We ran DFT-LDA on ulexite (NaCaB5O6(OH)6·5H2O) and found that its isotropic shear modulus is 27.4 GPa, its isotropic Young's modulus is 71.0 GPa, its isotropic Poisson's ratio is 0.297, its elastic constant C11 is 111 GPa, its elastic constant C12 is 31.7 GPa and its elastic constant C13 is 34.9 GPa.

When chalcopyrite copper gallium diselenide is calculated with r2SCAN0, the isotropic shear modulus is 32.9 GPa, the isotropic Young's modulus is 85.6 GPa, the isotropic Poisson's ratio is 0.299, the elastic constant C11 is 97.6 GPa, the elastic constant C12 is 55.4 GPa and the elastic constant C13 is 57.9 GPa.

When mullite-type Bi2Ga4O9 is calculated with optB86b-vdW, the isotropic shear modulus is 51.3 GPa, the isotropic Young's modulus is 130 GPa, the isotropic Poisson's ratio is 0.268, the elastic constant C11 is 123 GPa, the elastic constant C12 is 70.2 GPa and the elastic constant C13 is 55.6 GPa.

When cubic Ca4Al6WO16 [I-43m, No. 217] is calculated with rev-vdW-DF2, the isotropic shear modulus is 33.6 GPa, the isotropic Young's modulus is 89.1 GPa, the isotropic Poisson's ratio is 0.324, the elastic constant C11 is 108 GPa, the elastic constant C12 is 72.6 GPa and the elastic constant C13 is 72.6 GPa.

We ran BLYP on cubic ZrW2O8 (zirconium tungstate) [P213, No. 198] and found that its isotropic shear modulus is 31.0 GPa, its isotropic Young's modulus is 82.9 GPa, its isotropic Poisson's ratio is 0.337, its elastic constant C11 is 134 GPa, its elastic constant C12 is 60.0 GPa and its elastic constant C13 is 60.0 GPa. Measurements on ZrW2O8 (P213) find a C11 of 128.4 GPa (alpha, cubic, 300 K, resonant ultrasound) and a C12 of 75.5 GPa (0 K, resonant ultrasound).

We ran optB86b-vdW on cubic Eu (europium) [Im-3m, No. 229] and found that its isotropic shear modulus is 9.63 GPa, its isotropic Young's modulus is 24.2 GPa, its isotropic Poisson's ratio is 0.258, its elastic constant C11 is 20.8 GPa, its elastic constant C12 is 14.6 GPa and its elastic constant C13 is 14.6 GPa. As measured, Eu (bcc, Im-3m) has a shear modulus of 7.9 GPa (300 K), a Young's modulus of 18.2 GPa and a Poisson's ratio of 0.152.

We ran revTPSS on scheelite-type calcium molybdate [I41/a, No. 88] and found that its isotropic shear modulus is 36.4 GPa, its isotropic Young's modulus is 94.5 GPa, its isotropic Poisson's ratio is 0.297, its elastic constant C11 is 139 GPa, its elastic constant C12 is 61.1 GPa and its elastic constant C13 is 45.2 GPa. In the lab, it shows a shear modulus of 40 GPa (tetragonal, single crystal, 298 K, Hill average of single-crystal constants, adiabatic, ultrasonic pulse), a Young's modulus of 103 GPa, a Poisson's ratio of 0.29, a C11 of 144 GPa (powellite, single crystal, 298 K), a C12 of 66 GPa (tetragonal 4/m, single crystal) and a C13 of 46.6 GPa (tetragonal, single crystal, 298 K).

We ran DFT (PBE) on beta-iron monoboride [Pnma, No. 62] and found that its isotropic shear modulus is 142 GPa, its isotropic Young's modulus is 365 GPa, its isotropic Poisson's ratio is 0.290, its elastic constant C11 is 379 GPa, its elastic constant C12 is 247 GPa and its elastic constant C13 is 189 GPa. As measured, it has a Young's modulus of 343 GPa (298 K) and a Poisson's ratio of 0.15.

We ran DFT-LDA on alpha-silver gallium oxide [R-3m, No. 166] and found that its isotropic shear modulus is 54.5 GPa, its isotropic Young's modulus is 148 GPa, its isotropic Poisson's ratio is 0.358, its elastic constant C11 is 269 GPa, its elastic constant C12 is 99.9 GPa and its elastic constant C13 is 97.2 GPa.

When rocksalt ytterbium arsenide is calculated with revTPSS, the isotropic shear modulus is 34.1 GPa, the isotropic Young's modulus is 86.6 GPa, the isotropic Poisson's ratio is 0.271, the elastic constant C11 is 166 GPa, the elastic constant C12 is 11.5 GPa and the elastic constant C13 is 11.5 GPa. Measurements on it find a C11 of 250.5 GPa (NaCl structure, single crystal, Brillouin scattering) and a C12 of 147.8 GPa (NaCl structure, single crystal, Brillouin scattering).

When alpha-scandium is calculated with PBE+D3, the isotropic shear modulus is 35.1 GPa, the isotropic Young's modulus is 87.5 GPa, the isotropic Poisson's ratio is 0.248, the elastic constant C11 is 108 GPa, the elastic constant C12 is 39.4 GPa and the elastic constant C13 is 29.1 GPa. As measured, it has a shear modulus of 29.1 GPa (α, close-packed hexagonal, 300 K), a Young's modulus of 74.4 GPa (hexagonal), a Poisson's ratio of 0.279 (hcp, α, 298 K), a C11 of 99.3 GPa (α, hcp, 300 K), a C12 of 45.7 GPa (hcp, single crystal, 298 K) and a C13 of 29.4 GPa (α, close-packed hexagonal, single crystal, 300 K).

When LaFe4Sb12 [Im-3] is calculated with BLYP, the isotropic shear modulus is 48.1 GPa, the isotropic Young's modulus is 117 GPa, the isotropic Poisson's ratio is 0.215, the elastic constant C11 is 150 GPa, the elastic constant C12 is 27.6 GPa and the elastic constant C13 is 27.6 GPa. As measured, it has a shear modulus of 57 GPa (skutterudite, 298 K, 99% dense), a Young's modulus of 141 GPa (ultrasound and nanoindentation) and a Poisson's ratio of 0.23 (skutterudite, 298 K, 99% dense).